At the PET-OMAD-S (machine-learned potential) level, Ag2 Mg1 Se4 Sn1 [I4̄2m, tetragonal] ((110) in-plane biaxial strain of +1.5%) shows a mean atomic volume of 27.1 Å^3/atom.

At the r²SCAN level, Ga1 Mo1 Pt1 [Cmmm, orthorhombic] (+1% [100] uniaxial strain) shows a maximum first-shell Mo–neighbour separation r_max of 2.925 Å and an average lateral strain of -0.458 %.

According to GGA-PBEsol, Ir1 Ni5 [Cmmm, orthorhombic] (remark: doubtful) has a total magnetic moment per atom of 0.50 μB per atom.

At the HSE level, LaB4C4 [P-6m2] (-1.2% biaxial strain in the (0001) plane) shows a theoretical bandgap energy of 0.00 eV.

Measurements on Co0.6Ni0.4 (alloy, Fm-3m) find a saturation moment per atom of 1.33 μB. At the r²SCAN level, Co3 Ni2 [P4/mmm, tetragonal] shows a total magnetic moment per atom of 1.41 μB per atom.

At the PET-OMat-S (machine-learned potential) level, Cu1 In2 Ni1 [P6̄m2, hexagonal] shows a heat of formation of 0.14 eV atom⁻¹.

As measured, Fe1 O6 Sr2 W1 (P21/c) has an ordered moment of 3.86 μB (for Fe, 10 K, neutron powder diffraction). According to HSE, Fe1 O6 Sr2 W1 [Fm3̄m, cubic] (AFM stacking of FM (001) layers) has a highest spin moment of any atom of 3.968 Bohr magnetons.

According to r²SCAN, Mo1 Pd3 Si2 [P4/mmm, tetragonal] has a crystal density of 9.193 g cm⁻³, an average distance from each atom to its closest neighbor of 2.594 Å, a unit-cell edge length a of 2.834 Å, a unit-cell parameter c of 10.60 Å and an average distance from the Pd site to its first coordination shell of 2.747 Å.

At the GGA-PBEsol level, Gd2Pd6In [P-3m1] (+1.5% uniaxial strain along [0001]) (remark: doubtful) shows an electronic density of states near the Fermi level (within about 0.2 eV) of 0.387 states/eV per atom.

When unstrained Cu2HgSnS4 (I-42m) is measured, the band gap is 0.83 eV (powder, UV/Vis/NIR diffuse reflectance). According to N12-SX, velikite (Cu₂HgSnS₄) ((001) in-plane biaxial strain of -2%) has a theoretical bandgap energy of 0.85 eV.

According to GGA-PBEsol, Al1 As7 Ga2 In4 [C2, monoclinic] ((001) in-plane biaxial strain of -1.6%) (remark: doubtful: the gap is so narrow that the bands may be inverted) has an electron effective mass m* of 0.02 m0.

At the PBEsol+DMFT level, Mn1 Ni5 Pt4 [P4/m, tetragonal] shows a highest long-lived on-site d-electron moment in the paramagnetic (PM) phase of 3.640 Bohr magnetons and a maximum instantaneous local moment of a d shell of 3.786 Bohr magnetons.

At the GGA-PBEsol level, HfInSe2 [R-3m] shows a heat of formation of -0.93 eV atom⁻¹.

At the GGA-PBEsol level, Ge3 S1 Sn3 Te5 [Cm, monoclinic] (remark: doubtful: the gap is so narrow that the bands may be crossed or inverted) shows a theoretical bandgap energy of 0.14 eV.

At the MACE-MPA-0 (machine-learned potential) level, Bi2 O1 Sr4 [I4mm, tetragonal] (remark: doubtful) shows a C44 of 20.77 GPa, a polycrystalline Poisson's ratio ν (Hill average) of 0.236, a polycrystalline P-wave velocity of 3.580 km/s, an isotropic aggregate V_S of 2.105 km/s and a Debye temperature (elastic) of 218.8 K.

At the GGA-PBEsol level, Co5 Rh3 [Pmm2, orthorhombic] shows a mean atomic volume of 11.7 Å^3/atom.

At the PET-MAD-S 1.6 (machine-learned potential) level, Cu7 Rh1 [Fm3̄m, cubic] (biaxially strained by +2% in the (001) plane, cell otherwise fixed) shows an energy difference ΔE with respect to the unstrained lattice of 9.057 meV atom⁻¹ and a direction-averaged in-plane stress σ_ip (positive for tension) of 5.809 GPa.

According to r²SCAN, B1 C1 U1 [Cmcm, orthorhombic] ((001) in-plane biaxial strain of +2.4%) has an electronic density of states near the Fermi level (within about 0.2 eV) of 1.214 states/eV per atom, an energy difference ΔE with respect to the unstrained lattice of 19.18 meV atom⁻¹ and a direction-averaged in-plane stress σ_ip (positive for tension) of 10.32 GPa.

In the lab, Ca1 Se1 (Fm-3m) shows a density of 3.82 g/cm³. According to GGA-PBEsol, Ca1 Se1 [P6₃/mmc, hexagonal] has a crystal density of 3.841 g cm⁻³, an average distance from each atom to its closest neighbor of 2.955 Å, a unit-cell edge length a of 4.088 Å, a unit-cell parameter c of 7.113 Å and a ⟨d_NN⟩ (Ca site, 6-fold coordination) of 2.955 Å.

According to r²SCAN, Hf1 Nb2 Pd15 Si3 [Cmmm, orthorhombic] has a unit-cell edge length a of 5.590 Å, a unit-cell edge length b of 16.81 Å, a unit-cell parameter c of 6.871 Å, a crystal density of 10.52 g cm⁻³, an average distance from each atom to its closest neighbor of 2.546 Å and a shortest bond length from Si to its first coordination sphere of 2.447 Å.

At the WC level, Br1 Cl1 F1 H3 Pb1 [Pnma, orthorhombic] (at 1 GPa) shows a hole effective mass m_h* harmonically averaged over directions of 2.365 m0.

According to EAM (force field), Ag2 Cu4 Ni1 [R3m, rhombohedral] has a lowest zone-center optical phonon frequency (negative if imaginary) of 37.38 cm^-1.

At the PET-OMAD-S (machine-learned potential) level, CsK5Sb2 [P3m1] shows a lowest zone-center optical phonon frequency (negative if imaginary) of 34.75 cm^-1.

At the HSE level, Hg2 S1 Se3 Zn2 [P3m1, trigonal] ((0001) in-plane biaxial strain of +0.8%) shows a unit-cell edge length a of 4.178 Å, a unit-cell parameter c of 13.58 Å, a crystal density of 6.479 g cm⁻³, an average distance from each atom to its closest neighbor of 2.486 Å, a shortest bond length from S to its first coordination sphere of 2.348 Å and a maximum first-shell S–neighbour separation r_max of 2.573 Å.

According to LDA, Al1 Bi1 O3 [P2₁/m, monoclinic] has a heat of formation of -2.27 eV atom⁻¹.

According to r²SCAN, Cd1 N2 Ti1 [P3m1, trigonal] has a hole effective mass m_h* harmonically averaged over directions of 0.402 m0.

At the GGA-PBEsol level, Ag1 Cu3 Pd2 [I4/mmm, tetragonal] (ordering with I4/mmm symmetry, 56% of pairs unlike) shows a heat of formation of -0.07 eV atom⁻¹.

At the HSE level, Al1 As4 In5 Sb2 [Pmm2, orthorhombic] ([010], [100] shear strain component = +5.4%) shows a theoretical smallest direct gap of 0.179 eV.

At the AK13 level, C₃₀H₁₈ [C2/c, monoclinic] (at 8 GPa) shows a theoretical bandgap energy of 1.02 eV.

According to r²SCANh, Cd6 S5 Te1 [R3, rhombohedral] (+1% [11̄00] uniaxial strain) has a theoretical bandgap energy of 1.91 eV.

According to GW (G0W0 from PBEsol), vacancy-ordered double perovskite Cs₂TeCl₆ has a theoretical smallest direct gap of 4.446 eV.

According to GGA-PBEsol, Ga2 Mg1 Rh4 Zn1 [P4/mmm, tetragonal] (ordering with P4/mmm symmetry, 67% of pairs unlike) has an electronic density of states near the Fermi level (within about 0.4 eV) of 0.328 states/eV per atom and an E_rel (reference: P4/mmm ordering, 100% unlike pairs) of 13.03 meV atom⁻¹.